crystal  symmetry  case  measured  functional  remark  result
ordered InSb0.5As0.5  P-4m2  -  -  DFT (LDA)  -  volume 30.6 Å³/atom
Pt4WMoSi6  Pm  biaxially strained by -2% in the (001) plane  -  DFT-PBEsol  -  volume 14.2 Å³/atom
Zn2CaO3  P3m1  -  -  DFT-PBEsol  -  mean electron effective mass 0.23 m_e
VMnSe3  P21/m  biaxially strained by +2.25% in the (001) plane  -  r2SCAN+rVV10  -  lattice constant a 6.895 Å; lattice constant b 3.569 Å; lattice constant c 9.020 Å; density 5.430 g/cm³; mean distance to the nearest neighbour 2.492 Å; shortest distance from Mn to its first shell of neighbours 2.475 Å
MoNbC2  P-6m2  -  -  DFT-HSE06  -  elastic Debye temperature 700.2 K
Sr4Ba2N3H3  C2/m  -  -  DFT-r2SCAN  -  calculated band gap 2.04 eV
ordered Ti5Ta0.5Nb0.5  C2/m  -  -  HSE12s  -  density of states within about 0.4 eV of the Fermi level 1.104 states/eV per atom
C32H30O8S2  P-1  at a pressure of 2 GPa  -  DFT (LDA)  doubtful  hole mass (harmonic mean over directions) 5.451 m_e
InTi2Te4  P2/m  with the lattice vectors of Zr2InTe4  -  DFT-PBEsol  -  elastic Debye temperature 173.6 K
BaKSb  P-62m  -  -  MS2  -  mean electron effective mass 0.25 m_e
Ti3Co2O8  C2/m  -  -  PBEsol+DMFT  -  largest lasting moment of a d shell in the paramagnet 2.857 μB; largest instantaneous moment of a d shell 2.889 μB
TaCuGa2  P4/mmm  -  -  TM  -  volume 14.4 Å³/atom
Mn2PtIn  F-43m  -  -  SOGGA  -  density of states within about 0.2 eV of the Fermi level 0.542 states/eV per atom; mean Fermi velocity 3.912 10⁵ m/s; spin polarisation near the Fermi level -17.56 %; largest spin moment on one atom 3.569 μB
NiFeZr4Sb2  Pm  -  -  DFT-r2SCAN  -  mean distance from the Sb site to its first shell of neighbours 2.841 Å
Pt2Co9Fe  P3m1  -  -  PBEsol+SOC  -  density of states within about 0.4 eV of the Fermi level 1.006 states/eV per atom; largest spin moment on one atom 2.587 μB; largest orbital moment on one atom, in size 0.088 μB
γ-MgH2  -  -  MgH2 (P42/mnm): volume 10.27 Å³/atom (diffraction)  vdW-DF-C09  -  volume 10.0 Å³/atom
Zn3Nb4  P6/mmm  -  -  PET-OMAD-S (machine-learned potential)  -  lowest optical phonon at the zone centre (negative if imaginary) 123.1 cm⁻¹
MnZn3O4  Pmmm  -  -  DFT-r2SCAN  -  transverse speed of sound in a polycrystal 3.234 km/s; elastic Debye temperature 501.5 K
MoPO5  C2/c  at a pressure of 6 GPa  MoPO5 (Cc) at ambient pressure: volume 12.23 Å³/atom (300 K, diffraction)  MACE-MPA-0 (machine-learned potential)  -  volume 11.8 Å³/atom
In4AlP3SbAs  Cc  P1 order with 100% unlike pairs  -  PET-MAD-S 1.6 (machine-learned potential)  -  shear modulus (Hill average) 29.14 GPa; Young's modulus (Hill average) 75.24 GPa; highest zone-centre vibration of the computed cell 360.9 cm⁻¹; energy relative to the Cm order 2.119 meV/atom; Poisson's ratio (Hill average) 0.291; Vickers hardness (empirical estimate) 4.401 GPa
CuLuSSe  C2/m  with the lattice vectors of ScCuSSe  -  DFT-HSE06  -  calculated smallest direct gap 2.070 eV
Pt4CoNi3  C2/m  -  -  DFT-r2SCAN  doubtful: it includes the strain energy of another functional's geometry  formation energy -0.14 eV/atom
La2BaO4  Cmcm  -  -  DFT-HSE06  -  formation energy -3.28 eV/atom
C6H21BN3P  Cc  -  -  rVV10  -  formation energy -0.18 eV/atom